Computed values

Compound  Symmetry  Case  measured  Method  Remark  Calculated band gap [eV]
Sr6AsP2At3  C2/m  C2/m order with 33% unlike pairs  -  r²SCAN  -  1.95
TiCl2  Fmm2  -  -  r²SCANh+SOC  -  1.31
HgSb₂SeSCl₂  Cm, No. 8  +2% biaxial strain in (100), no Poisson relaxation  -  DD-RSH-CAM  doubtful: the step to a band edge, which was taken from another method's bands, may not hold here  2.00
Hg₂BiSbO₆  R-3, No. 148  -  -  HSE  -  2.35
Mg₂InSbN₄  Pmn2₁, No. 31  -  -  GGA-PBEsol  -  1.05
C₄H₈N₂O₃  P2₁, No. 4  under 1 GPa  C4H8N2O3 (P21) at ambient pressure: optical gap 4.95 eV (powder, 300 K, optical absorption onset)  r²SCAN+D3(BJ)  -  4.73
FePt₅Zn₄  P4/mmm, No. 123  -  -  HSE  -  0.00
Ti₂ZrMoSe₈  C2/m, No. 12  -1.5% (100) biaxial strain  -  HSE  -  0.00
Al₄BAs₅  I-4m2, No. 119  lattice fixed to that of Al₄BP₅  -  HSE  -  1.38
LaPt₄Ag  F-43m, No. 216  -  -  HSE  -  0.00
In₂GaBNP₃  P1, No. 1  -1% (010) biaxial strain  -  MGGAC  -  0.64
Sn₂GeS₆  R-3, No. 148  under 2 GPa  -  HSE  -  1.91
SrY₂Cl₈  P4/mmm, No. 123  -  -  DD-r²SCANH  -  6.01
Ta₃Co₄Ge₄  Immm, No. 71  -  -  HSE  -  0.00
YMg₂La  Fm-3m, No. 225  -  -  HSE  -  0.00
Ga₃Al₂N₂As₃  Cm, No. 8  -  -  HSE  -  0.00